| compound | symmetry | system | method | remark | result | expt. |
|---|---|---|---|---|---|---|
| ordered CdSe0.625S0.125Te0.25 | F222 | - | PET-MAD-S 1.6 (machine-learned potential) | - | volume 24.0 Å³/atom | - |
| NaCuBrI | P3m1 | - | GW (G₀W₀@HSE06) | - | theoretical band gap 3.35 eV | - |
| W2Co4CuNi | P4/nmm | - | MACE-MPA-0 (machine-learned potential) | - | bulk modulus 256 GPa | - |
| La3CeCu2O8 | Amm2 | - | r2SCAN meta-GGA | - | volume 13.9 Å³/atom | - |
| CrPd3 | I4/mmm | - | GGA-PBEsol | - | volume 14.1 Å³/atom | - |
| Hf4TaS9Te | P3m1 | - | mBEEF | - | density of states within about 0.4 eV of the Fermi level 0.259 states/eV per atom | - |
| FeCoAl2 | I41/amd | - | BEEF-vdW | - | density of states within about 0.4 eV of the Fermi level 0.759 states/eV per atom; spin polarisation near the Fermi level -37.29 %; largest spin moment on one atom 0.480 μB | - |
| α-CO | - | - | HSE06+D3 | - | volume 22.0 Å³/atom | - |
| ordered PbZnSe0.5Te1.5 | P-4m2 | at 6 GPa | DFT-LDA | - | volume 27.9 Å³/atom | - |
| ordered W0.125Mo0.875 | Fm-3m | - | EAM (force field) | without LO-TO splitting | top optical phonon 211 cm-1 | - |
| BaSr2Sc2O6 | I4/mmm | - | r2SCAN meta-GGA | - | energy of formation -3.34 eV/atom | - |
| VPt4Ge3 | I4/mmm | - | DFT-LDA | - | net moment 0.12 μB/atom | - |
| high quartz (SiO2) | - | [0001] axis strained uniaxially by +1.6% | DFT-LDA | - | volume 13.7 Å³/atom | unstrained SiO2 (P6222): volume = 13.23 Å³/atom (diffraction) |
| Pb2Si3O8 | C2/m | - | MACE-MPA-0 (machine-learned potential) | - | shear modulus (Hill average) 30.55 GPa; Young's modulus (Hill average) 79.42 GPa; Poisson's ratio (Hill average) 0.300; longitudinal speed of sound in a polycrystal 4.228 km/s; transverse speed of sound in a polycrystal 2.261 km/s; elastic Debye temperature 316.6 K | - |
| Rb2CoF4 | I4/mmm | AFM stacking of FM (101) layers | GGA-PBEsol | - | net moment 0.00 μB/atom | - |
| Mg4CdZnS6 | P2/m | at 2 GPa | optB86b-vdW | - | mean electron mass 0.31 m_e | - |
| CrCo4Ga3 | P4/mmm | - | OFR2 | - | net moment 0.48 μB/atom | CoCr0.25Ga0.75 (alloy): saturation moment per atom = 0.35 μB (0 K, quenched, bulk magnetic measurements) |
| B11 TiAu | P4/nmm | - | r²SCAN+rVV10 | - | reflectance at 589 nm 57.04 %; refractive index at 589 nm 3.599; extinction coefficient at 589 nm 3.516; refractive index at 193 nm 1.338; extinction coefficient at 193 nm 2.372 | - |
| ordered Rb2Se0.25S0.25Te0.5 | P2/m | - | r2SCAN meta-GGA | - | mean electron mass 0.33 m_e | - |
| PAs3Te6 | P21/m | - | PET-MAD-S 1.6 (machine-learned potential) | - | volume 31.9 Å³/atom | - |
| ordered Hf0.5Zr0.5N | C2/m | ε_biax = +0.5% in the (001) plane | r2SCAN meta-GGA | - | lattice constant a 14.09 Å; lattice constant b 3.228 Å; lattice constant c 6.430 Å; density 10.42 g/cm³; mean distance to the nearest neighbour 2.247 Å; shortest distance from N to its first shell of neighbours 2.221 Å | - |
| RaO | P63/mmc | - | GGA-PBEsol | - | volume 21.9 Å³/atom | - |
| Ta8Ru3In | P4/mmm | - | HSE06 hybrid DFT | - | energy of formation -0.23 eV/atom | - |
| MgCu4P2 | P42/mnm | - | HSE06 hybrid DFT | - | theoretical band gap 0.00 eV | - |
| WOCl3 | C2/m | - | rev-vdW-DF2 | - | energy of formation -1.35 eV/atom | WOCl3 (phase not stated): formation enthalpy = -694.1 kJ/mol (single crystal) |
| W2CrTe4Se2 | P3m1 | no spin | vdW-DF-cx | - | density of states within about 0.4 eV of the Fermi level 0.292 states/eV per atom | - |
| ZnLa2C2 | I4/mmm | lattice fixed to that of MgLa2C2 | GGA-PBEsol | - | mean distance to the nearest neighbour 2.278 Å; mean distance from the Zn site to its 2 nearest neighbours 2.005 Å | - |
| La2CrAlO6 | P4/mmm | - | HISS | not the ground state | net moment 0.30 μB/atom | - |
| IrPt4Ag3 | P3m1 | - | MGGAC | - | density of states within about 0.2 eV of the Fermi level 0.874 states/eV per atom; spin polarisation near the Fermi level -3.62 % | - |
| beta-MoGe2 | I4/mmm | - | vdW-DF-cx | - | density of states within about 0.2 eV of the Fermi level 0.247 states/eV per atom; mean Fermi velocity 3.880 10⁵ m/s | - |
| PtZn8 | I4/mmm | ε_biax = +1% in the (001) plane | r2SCAN meta-GGA | - | lattice constant a 8.245 Å; lattice constant c 3.734 Å; density 9.395 g/cm³; mean distance to the nearest neighbour 2.693 Å; shortest distance from Zn to its first shell of neighbours 2.692 Å; longest distance from Zn to its first shell of neighbours 2.751 Å | - |
| La3ZnO | Pm-3m | - | WC | - | energy of formation -1.28 eV/atom | - |